Calculated properties

ScAlGaN3 (P3m1) | hybrid DFT (HSE06) | computed lowest direct bandgap 3.237 eV
antifluorite dimagnesium germanide (#225) | HSE06@PBE | computed lowest direct bandgap 1.694 eV; vs measured: smallest direct gap = 1.64 eV (antifluorite, E0 transition at k = 0, tentative assignment, electroreflectance)
HfZr2TiO8 (Pmm2) | hybrid DFT (HSE06) | computed lowest direct bandgap 3.781 eV
β-quartz GeO2 (P6222) | PW91 | computed lowest direct bandgap 3.372 eV; vs measured: GeO2 (rutile, P42/mnm): band gap = 4.68 eV
2H-copper(I) gallium oxide (#194), biaxial ε$_∥$ = -1%, (0001) plane | GW (G0W0 from PBE) | computed lowest direct bandgap 2.704 eV; vs measured: unstrained CuGaO2 (Pna21): band gap = 1.47 eV (powder, diffuse reflectance absorption edge)
Al$_4$P$_3$As (#38), biaxial ε$_∥$ = -1.2%, (001) plane | PBE0@PBE | computed lowest direct bandgap 2.759 eV
hexagonal yttrium(III) oxide (#164) | hybrid DFT (HSE06) | computed lowest direct bandgap 6.186 eV; vs measured: Y2O3 (bixbyite, Ia-3): band gap = 5.5 eV
MgZnO$_2$ (#156) | GW (G0W0 from PBE) | computed lowest direct bandgap 3.563 eV; vs measured: MgZnO2 (alloy, P63mc): band gap = 4.5 eV (film)
Ca$_2$TiPbO$_6$ (#123) | HSEsol | computed lowest direct bandgap 2.575 eV
Ge$_3$Hf$_3$N$_8$ (#6) | PBE0@PBE | computed lowest direct bandgap 3.662 eV
Pb$_2$SSe (#10), +2% (010) biaxial strain, out-of-plane dimension fixed | hybrid DFT (HSE06) | computed lowest direct bandgap 0.858 eV; vs measured: unstrained PbS0.5Se0.5 (alloy, Fm-3m): band gap = 0.33 eV (300 K)
Mg$_2$CdZn$_3$O$_6$ (#156), biaxial ε$_∥$ = -1%, (11$\bar{2}$0) plane | HSE06@PBE | computed lowest direct bandgap 2.883 eV
In$_3$GaSe$_3$S, 2D sheet, strained -1.2% along both in-plane axes | HSE06@PBE | computed lowest direct bandgap 2.767 eV
β-GaAlO$_3$ (#12), +3% axial strain in the [010] direction | PBE0@PBE | computed lowest direct bandgap 5.553 eV; vs measured: GaAlO3 (alloy, R-3c): band gap = 6.45 eV (film, XPS energy-loss onset)
SiO2 (P1), -3.6% biaxial strain in the (001) plane, other dimensions held | DFT (PBEsol) | computed lowest direct bandgap 5.793 eV; vs measured: unstrained SiO2 (P42/mnm): optical gap = 8.75 eV (single crystal, 290 K, optical absorption threshold)
cubic perovskite potassium trifluoromagnesate | PBE0@PBE | computed lowest direct bandgap 10.27 eV